Within PBEsol, WZrO₄ (P4/mmm, no. 123) is found to have a ΔH_f of -2.50 eV atom⁻¹. Within PBEsol, CuIn₂SnO₆ (P-6m2, no. 187) (remark: doubtful: it includes the strain energy of another functional's geometry) is found to have a ΔH_f of -1.26 eV atom⁻¹. Within PBE, hcp cobalt (P6₃/mmc, no. 194) is found to have an electronic density of states near the Fermi level (within about 0.2 eV) of 0.869 states/eV per atom, a spin polarisation in the vicinity of the Fermi level of -66.11 % and a highest spin magnetic moment among all atomic sites of 1.714 Bohr magnetons. As measured, it has an ordered moment of 1.71 μB (powder, for Co). Within HSE06@PBE, K₄Ag₂AsBi (Amm2, no. 38) ((001) plane strained biaxially by -1.5%) is found to have a calculated minimum direct band gap of 1.876 eV. t-hafnia was studied in r2SCAN+SOC, where its average electron effective mass equals 0.95 m_0. Within r2SCAN, CaNb₅VO₁₆ (Amm2, no. 38) is found to have a highest spin magnetic moment among all atomic sites of 0.000 Bohr magnetons. Ti₂VTa₂C₅ (R-3m, no. 166) ((0001) plane strained biaxially by -1.5%) was studied in PET-OMAD-S (machine-learned potential), where its total energy per atom referenced to zero strain equals 7.475 meV per atom and its mean in-plane stress σ_∥ (positive = tensile) equals -8.102 GPa. Within PBE, Sc₃GaAlN₅ (Cm, no. 8) is found to have a calculated band gap of 0.65 eV. Within rev-vdW-DF2, FeNbS₄ (P2/m, no. 10) is found to have an electronic density of states near the Fermi level (within about 0.2 eV) of 0.548 states/eV per atom, a spin polarisation in the vicinity of the Fermi level of -46.36 % and a highest spin magnetic moment among all atomic sites of 0.899 Bohr magnetons. CsCl-type ZrPd was studied in MACE-MPA-0 (machine-learned potential) (remark: doubtful: the cell is unstable against strain in DFT), where its bulk elastic modulus equals 127 GPa. NiWO4 (P2/c) (-0.75% biaxial strain in the (001) plane) was studied in PW91, where its average electron effective mass equals 0.90 m_0. Ni₂CoSn (Fm-3m, no. 225) was studied in PBEsol, where its electronic density of states near the Fermi level (within about 0.2 eV) equals 1.447 states/eV per atom, its Fermi velocity averaged over the Fermi surface equals 2.004 10⁵ m/s, its spin polarisation in the vicinity of the Fermi level equals -62.15 % and its highest spin magnetic moment among all atomic sites equals 1.338 Bohr magnetons. Within PBEsol, AgAlSSe (R3m, no. 160) ((0001) plane strained biaxially by -3%) is found to have a V/N of 22.3 Å^3/atom. Within vdW-DF, NaAuTe (P63/mmc) (-0.5% uniaxial strain along [0001]) is found to have a V/N of 28.1 Å^3/atom. Experiment gives unstrained NaAuTe (P63/mmc) a volume of 25.54 Å³/atom (diffraction). Within PBE, α-calcium fluoride is found to have an average electron effective mass of 0.55 m_0. Within PBEsol, LaCuOSe (P4/nmm) (-1.6% biaxial strain in the (001) plane) is found to have a strain perpendicular to the (001) plane of 1.917 %.